Calculated properties

Compound; Symmetry; Case; Method; Remark; Result; experiment
Ga₃InTe₂Se₂; P3m1, no. 156; In_{Se}⁰ center (site 3 of 4), 48-site supercell, all Δμ = 0 relative to the elemental phases; r2SCAN+D3(BJ); -; defect formation enthalpy ΔH_f 2.76 eV; -
Ca4PbTe5; I4/mmm; (110) surface, 9.5 Å film; r²SCAN; -; surface energy per unit area 0.34 J/m2; -
Ti₂LaBaO₅; P4/mmm, no. 123; Ti_{La}⁰ center, calculated in a cell of 36 atoms; HSE; -; DOS within ~0.4 eV of E_F 0.251 states/eV per atom; -
IrMgP; Pnma, no. 62; V_{P}⁰ center, calculated in a cell of 24 atoms; r²SCAN; -; DOS within ~0.4 eV of E_F 0.247 states/eV per atom; -
Cu₄Sr₃BaO₈; Cm, no. 8; -; MACE-MPA-0 (machine-learned potential); -; E_f -1.82 eV per atom; -
Ca₄BaTe₂Se₃; Cm, no. 8; -; GGA-PBEsol; -; V/N 29.6 Å³ per atom; -
Zr3PdZn8; Cm; neutral Zr vacancy (next to 3 Pd, 12 Zn and 1 Zr), 36-atom cell; LDA; -; DOS within ~0.4 eV of E_F 0.615 states/eV per atom; -
Cu3P; P63cm; neutral Cu vacancy (site 3 of 4), 24-atom cell; GGA-PBEsol; -; DOS within ~0.4 eV of E_F 0.184 states/eV per atom; -
TiZrS₂Se₂; P2/m, no. 10; -; HSE06+D3(BJ); -; calculated E_g 0.23 eV; -
CoThSb; F4̄3m, no. 216; Rh_{Co} center, 1/8 substitution; HSE; doubtful: it includes the strain energy of another functional's geometry; ΔE_sub -1.92 eV; -
Sr2OsO6; P-3; neutral O vacancy, 27-atom cell, from the pure elements; TM; doubtful: it includes the strain energy of another functional's geometry; defect formation enthalpy ΔH_f 1.46 eV; -
ilmenite-type MgGeO₃(101̄1) slab; R3̄, no. 148; 16.4 Å thin film; HSE; -; calculated E_g 4.34 eV; bulk MgGeO3 (Pbca): optical gap = 5.68 eV (polycrystal, 295 K, diffuse reflectance)
Cu₂Au₃Ge(110) slab; P4/mmm, no. 123; 6.6 Å thin film; HSE12+SOC; doubtful; work function φ 4.95 eV; -
AlV₅; C2/m, no. 12; Ta_{V} center (site 2 of 3), 1/20 substitution; r2SCAN+SOC; -; DOS within ~0.4 eV of E_F 1.014 states/eV per atom; -
Nb₂TiGe₆(001) slab; C222, no. 21; 13.5 Å thin film; HSE; -; work function φ 4.20 eV; -
Mo₅W₂Ta; I4/mmm, no. 139; Zr_{W} center, 1/8 substitution; GGA-PBEsol; -; ΔE_sub -0.05 eV; -
Ti2Mn2Rh2GaAl; P-4m2; neutral Ga vacancy, 32-atom cell; GGA-PBEsol; -; "total magnetic moment per cell 10.44 μ_B; maximum local spin moment 2.753 μ_B"; -
BaMgZn2Al2; P-3m1; -; r²SCAN; -; DOS within ~0.4 eV of E_F 0.436 states/eV per atom; -
Sc₅SiS₅; C2/m, no. 12; S_{Si}⁰ center, 44-site supercell, all Δμ = 0 relative to the elemental phases; HSE; doubtful: it includes the strain energy of another functional's geometry; defect formation enthalpy ΔH_f -2.43 eV; -
AlMoN₂; P3m1, no. 156; -; HSE; -; "DOS within ~0.2 eV of E_F 0.605 states/eV per atom; average Fermi velocity 2.859 10⁵ m/s"; -
In3GaPSb3; R3m; neutral Sb vacancy (next to 1 Ga and 3 In), 32-atom cell; r²SCAN; -; DOS within ~0.4 eV of E_F 0.138 states/eV per atom; -
Ti7TaC4; R3m; neutral C vacancy (next to 6 Ti), 24-atom cell; HSE; -; DOS within ~0.4 eV of E_F 0.483 states/eV per atom; -
Pt₈Mn; I4/mmm, no. 139; Mn_{Pt}⁰ center (next to 2 Mn and 10 Pt), calculated in a cell of 27 atoms; GGA-PBEsol; -; "DOS within ~0.4 eV of E_F 1.070 states/eV per atom; near-E_F spin polarization 29.93 %; maximum local spin moment 3.713 μ_B"; -
In₆Zr₅Mg; P1̄, no. 2; Sc_{Zr} center (next to 8 In, 1 Mg and 3 Zr), 1/10 substitution; GGA-PBEsol; -; ΔE_sub -0.23 eV; -